Crystal	Space group	Case	experiment	Functional	Remark	Result
K6Si2OS6	P21/c	-	-	r2SCAN+rVV10	-	elastic constant (C46) 1.4 GPa
strontium manganite	C2/c	-	SrMnO3 (cubic perovskite, Pm-3m): electronic permittivity 7.6 (ceramic, 300 K, infrared reflectivity above the phonon frequencies)	r2SCAN+U shifted to the HSE06 gap	-	refractive index at long wavelengths 2.16; electronic permittivity 4.65; refractive index at 589 nm 2.24; birefringence at long wavelengths 0.270; birefringence at 589 nm 0.317; Abbe number 19
NaTl4Np3S8	R-3m	-	-	r2SCAN+rVV10	-	formation energy -1.34 eV per atom
Sr2Ir4ZnGa3	P-4m2	-	-	r²SCAN	-	unscreened plasma energy of free electrons 3.34 eV; least unscreened plasma energy over polarisations 2.29 eV; lowest plasmon 13.57 eV; plasmonic quality −ε1/ε2 at 633 nm 0.05; sunlight absorbed by an opaque piece 42 %; daylight through a 10 nm film 22 %
aluminium phosphate	P63mc	-	AlPO4 (phase not stated): optical gap 8.1 eV	r²SCAN	-	calculated band gap 6.05 eV
LiMnGaF6	P-31c	-	-	r2SCAN+U	-	energy above hull 0.0 meV/atom; density 4.09 g/cm³
CrTiVTe4	Cm	-	-	r²SCAN	-	elastic constant (C46) 10.4 GPa
Ca6Zn16N	Im-3m	-	-	r²SCAN	metallic, and in good metals electrons carry most of the heat	bulk over shear modulus 2.13; longitudinal sound speed 4.46 km/s; transverse sound speed 2.40 km/s; mean sound speed 2.68 km/s; Debye temperature 305 K; minimum lattice thermal conductivity 0.76 W/(m K)
CsPbNbS4	P21/m	-	-	r2SCAN+rVV10	-	electron effective mass 2.80 electron masses
Y4PdAl3	P4/mmm	-	-	r²SCAN	-	states at the Fermi level per eV per atom of its element (Y 4d) 0.39; states at the Fermi level per eV per atom of its element (Pd 4d) 0.15; states at the Fermi level per eV per atom of its element (Al 3p) 0.20
Sr3Mn2ScO9	P-3m1	-	-	r2SCAN+U	-	magnetisation 0.46 T; spin polarisation at Fermi level -100 %
Ba3Ga2O6	I4/mmm	-	-	r²SCAN	-	electron density of states mass 0.46 m_e; effective density of conduction states at 300 K 7.7e+18 per cm³; distance to the next conduction band 1.18 eV; hole mass 1.5 m_e; hole density of states mass 2.7 m_e; effective density of valence states at 300 K 1.1e+20 per cm³
Ni2RhPd	I4/mmm	-	-	r²SCAN	-	reflectance (450 nm) 68 %; reflectance (550 nm) 72 %; reflectance (633 nm) 74 %; reflectance (650 nm) 74 %
BaAg2GeSeS3	Cm	-	-	r2SCAN+rVV10	-	mean Bader basin volume (Ag) 22.1 Å³; mean Bader basin volume (Ba) 26.2 Å³; mean Bader basin volume (Ge) 13.0 Å³; mean Bader basin volume (Se) 29.2 Å³; mean Bader basin volume (S) 26.4 Å³
WMo2	Cmcm	-	-	r²SCAN	-	permittivity at 633 nm (ε1) 3.7; permittivity at 633 nm (ε2) 30
LiCoMnO4	Imma	-	-	r2SCAN+U shifted to the HSE06 gap	-	refractive index at 589 nm (along a) 2.38; refractive index at 589 nm (along b) 2.45; refractive index at 589 nm (along c) 2.45
BaMnSe3	P63/mmc	-	-	r2SCAN+rVV10	-	largest spin moment within a sphere 3.17 μB; best other order less best altermagnet -18 meV per magnetic atom
Zn3Fe3(AsO4)4	P21/c	-	-	r2SCAN+U	-	magnetic moment 0.00 μB per atom
Cs2BeZrSe4	Fddd	-	-	r2SCAN+rVV10	-	volume 34.0 Å³ per atom
LuCuB5O10	Ibam	-	-	r2SCAN shifted to the HSE06 gap	-	onset of direct absorption at 1 per μm 5.58 eV; calculated onset above band gap 1.17 eV; onset of direct absorption at 10 per μm 5.89 eV; direct absorption at 589 nm 0.00 per μm; efficiency of an ideal solar cell 0.5 μm thick by direct absorption 0.0 %
Zr10Ir3Pt3	P-62m	193Ir Mössbauer spectrum	-	r²SCAN	-	isomer shift against Ir metal (Ir) 2.08 mm/s
Tl2Cu3PdF12	C2	-	-	r2SCAN+U	-	sizes of spin moments (with spin-orbit coupling, Cu) 0.80 μB
C14H14O3	P21	-	-	r2SCAN+rVV10	-	electron density of states mass 6.5 m_e; effective density of conduction states at 300 K 4.1e+20 per cm³; distance to the next conduction band 0.15 eV; hole mass 14 m_e; hole density of states mass 11 m_e; effective density of valence states at 300 K 9.7e+20 per cm³
C15H13FN2S	P-1	-	-	r2SCAN+rVV10	-	distance to the next valence band 0.10 eV